Sr2CdAs2 (space group Cmc2_1) was studied in r2SCAN, where its volume equals 29.0 A^3/atom. When it is measured, the volume is 28.52 Å³/atom (150 K, diffraction).
BaAuAs (space group P63/mmc) was studied in PBE, where its volume equals 28.1 A^3/atom.
PbHgIn2Se4 (space group I422) was studied in HSEsol, where its volume equals 26.4 A^3/atom.
NOI (space group Pnma) was studied in r²SCAN+D4, where its volume equals 26.8 A^3/atom.
Within HSE06, B-ditantalum pentoxide is found to have a volume of 12.0 A^3/atom. Experimentally, Ta2O5 (Pmmm) has a volume of 12.73 Å³/atom (diffraction).
Within r²SCAN+rVV10, RbScInSe3 (space group C2/m) is found to have a volume of 30.3 A^3/atom.
lead(II) disulfate (space group C2/c) was studied in PBE, where its volume equals 17.7 A^3/atom.
CsLuSe2 (space group P6_3/mmc) was studied in r2SCAN, where its volume equals 31.3 A^3/atom.
NbMoCl8 (space group C2) was studied in r²SCAN+rVV10, where its volume equals 23.7 A^3/atom.
Within r²SCAN+rVV10, Ca2BeOsN4 (space group I-4) (spin-restricted) is found to have a volume of 12.2 A^3/atom.
Hf3Ta2Ir3 (space group P6_3/mcm) was studied in r2SCAN, where its volume equals 18.1 A^3/atom.
SiO2 (space group I-4) was studied in r2SCAN, where its volume equals 22.3 A^3/atom. In experiments on SiO2 (P3121), the volume is 12.58 Å³/atom (diffraction).
Within PBE, orthorhombic calcium hafnium oxide is found to have a volume of 13.0 A^3/atom.
RbLuO2 (space group R-3m) was studied in r²SCANh, where its volume equals 16.2 A^3/atom. When it is measured, the volume is 15.98 Å³/atom (diffraction).
Within r2SCAN, Sr3La6Co2N9 (space group I4/mmm) is found to have a volume of 18.3 A^3/atom.
Within r2SCAN, K2NaNiF6 (space group I4/mmm) is found to have a volume of 13.6 A^3/atom.
Within r²SCAN+rVV10, LiH5TeO6 (space group P2_1) is found to have a volume of 8.2 A^3/atom.
Within r2SCAN, Be3MnN3 (space group C222_1) is found to have a volume of 8.1 A^3/atom.
Mg2Al2S5 (space group P-3m1) was studied in r²SCAN+rVV10, where its volume equals 19.8 A^3/atom.
Mg3TeS2 (space group Cmc21) was studied in r2SCAN, where its volume equals 25.9 A^3/atom.
Within PBE, EuIr2As2 (space group I4/mmm) is found to have a volume of 19.8 A^3/atom.
Within r2SCAN, ordered Ti2Cd0.5Zn0.5 (space group P4/mmm) (spin-restricted) is found to have a volume of 17.1 A^3/atom.
Within r²SCAN+rVV10, NaZn4As3 (space group R-3m) is found to have a volume of 19.9 A^3/atom. Measurements on it find a volume of 20.61 Å³/atom (200 K, diffraction).
Within r2SCAN, LaNb2O6 (space group Cmmm) is found to have a volume of 13.8 A^3/atom.
LuBiO2Cl2 (space group P4mm) was studied in r²SCAN+rVV10, where its volume equals 17.1 A^3/atom.
Y3RhTe4 (space group Cc) was studied in r²SCAN+rVV10, where its volume equals 26.4 A^3/atom.
MnV3O6 (space group P1) was studied in r²SCAN+U, where its volume equals 10.3 A^3/atom.
Within r2SCAN, Li5Tm3Mg2N6 (space group P-3m1) is found to have a volume of 10.8 A^3/atom.
Within r²SCAN+U, La3NiO6 (space group C2/m) is found to have a volume of 16.1 A^3/atom.
Within PBE, LaRh2Tl (space group P63/mmc) is found to have a volume of 21.2 A^3/atom.
Within r²SCAN+rVV10, MnBeAs (space group P4/nmm) is found to have a volume of 13.9 A^3/atom.
Within r²SCAN+rVV10, Li2HgSn (space group F-43m) is found to have a volume of 19.0 A^3/atom.